{"compound": "Rb4SnO3", "space_group": "Cc", "method": "r2SCAN+rVV10", "computed band gap [eV]": 2.12}
{"compound": "hexagonal PaOsSn", "space_group": "P6̄2m", "method": "r2SCAN", "computed band gap [eV]": 0.00}
{"compound": "BaTaO2N", "space_group": "P4/mmm", "method": "HSE06", "computed band gap [eV]": 1.55, "experiment": "BaTaO2N (alloy, Pm-3m): band gap = 2.0 eV"}
{"compound": "BiMnNbO5", "space_group": "P-1", "method": "HSE06", "computed band gap [eV]": 3.74}
{"compound": "monoclinic Na₃TbHo₂S₆", "space_group": "C2/m", "method": "r2SCAN", "remark": "4f levels left out", "computed band gap [eV]": 2.67}
{"compound": "monoclinic AcS₂", "space_group": "P2₁/c", "method": "HSE06", "computed band gap [eV]": 1.72}
{"compound": "rhombohedral Sc₃RhO₆", "space_group": "R3̄", "method": "HSE06", "computed band gap [eV]": 3.85}
{"compound": "rhombohedral Tl₂AgNp₃O₁₂", "space_group": "R3̄m", "method": "HSE06", "computed band gap [eV]": 2.28}
{"compound": "monoclinic UOI", "space_group": "C2/m", "method": "HSE06", "computed band gap [eV]": 2.03}
{"compound": "monoclinic Rb₂SrCaF₆", "space_group": "P2₁/c", "method": "HSE06", "computed band gap [eV]": 8.56}
{"compound": "hexagonal Zr₃GeC₂", "space_group": "P6₃/mmc", "method": "HSE06", "computed band gap [eV]": 0.00}
{"compound": "cubic K₂LaNpO₆", "space_group": "Fm3̄m", "method": "HSE06", "computed band gap [eV]": 3.16}
{"compound": "monoclinic HoErNCl₃", "space_group": "C2/m", "method": "HSE06", "remark": "4f levels left out", "computed band gap [eV]": 3.07}
{"compound": "tetragonal PrPd₂O₄", "space_group": "I4₁/a", "method": "HSE06", "remark": "4f levels left out", "computed band gap [eV]": 0.00}
{"compound": "cubic Fr₂KSbBr₆", "space_group": "Fm3̄m", "method": "r2SCAN+rVV10", "computed band gap [eV]": 3.14}
{"compound": "BiAuO3", "space_group": "Pbcm", "method": "HSE06", "computed band gap [eV]": 1.88}
{"compound": "beta-LiErO₂", "method": "GW (G0W0 from r2SCAN)", "remark": "4f levels left out", "computed band gap [eV]": 6.62}
{"compound": "Cs2C2O4", "space_group": "P21/c", "method": "HSE06", "computed band gap [eV]": 5.91}
{"compound": "monoclinic InAlS₂", "space_group": "C2/c", "method": "HSE06", "computed band gap [eV]": 0.94}
{"compound": "monoclinic Ca₆P₂NBr₃", "space_group": "C2/m", "method": "HSE06", "computed band gap [eV]": 2.56}
{"compound": "orthorhombic KYMgSe₃", "space_group": "Cmcm", "method": "HSE06", "computed band gap [eV]": 3.27}
{"compound": "tetragonal HfNi₂ZnSb₂", "space_group": "I4̄2d", "method": "HSE06", "computed band gap [eV]": 0.00}
{"compound": "HfSn", "space_group": "P213", "method": "HSE06", "computed band gap [eV]": 0.00}
{"compound": "triclinic C₆H₈GdNO₉S", "space_group": "P1̄", "method": "r2SCAN+rVV10", "computed band gap [eV]": 3.22}